r²SCAN gives the (100) surface of Pt2Ge3 [Pnma] (8.2 Å film) a work function of 4.96 eV.
revPBE gives a (1 1 0) slab of Co4Fe [I4/mmm] (d_slab = 6.9 Å) a work function of 4.16 eV.
PBEsol predicts that a (1 1 0) slab of β1-ZnNi (d_slab = 11.5 Å) has a work function of 4.60 eV.
PBE gives a (1 1 0) slab of MoSi2-type AlAu2 (d_slab = 7.0 Å) a work function of 4.72 eV.
r²SCAN predicts that a (1 1 1) slab of CaF2-type NiSi2 (d_slab = 9.3 Å) has a work function of 4.58 eV. In the lab, NiSi2 (Fm-3m) shows a work function of 5.03 eV.
PBEsol predicts that the (11-20) surface of WSiC2 [R3m] (7.8 Å film) has a work function of 4.78 eV.
r²SCAN predicts that a (1 1 0) slab of CsCl-type HgLa (d_slab = 5.5 Å) has a work function of 3.03 eV.
PBE predicts that a (0 0 1) slab of GaCo2As [P21] (d_slab = 9.4 Å) has a work function of 4.49 eV.
vdW-DF-cx gives a (0001) slab of SnMoSi [P3212] (d_slab = 7.0 Å) a work function of 4.20 eV.
r²SCAN predicts that the (100) surface of Zr3Ga2 [P4/mbm] (3.6 Å film) has a work function of 3.87 eV.
r²SCAN+rVV10 predicts that a (11-20) slab of Al2Th [P6/mmm] (d_slab = 4.4 Å) has a work function of 4.08 eV.
PBE gives the (110) surface of bcc Fe [Im-3m] (5.9 Å film) a work function of 4.75 eV. Experiment gives it a work function of 5.12 eV ((110) face).